How well do first-principles methods describe C18H26Cl2N2 (P-1)?

Volume
- calculated, r2SCAN+rVV10: 8.95 Å³/atom
- measured: 9.48 Å³/atom (150 K, diffraction)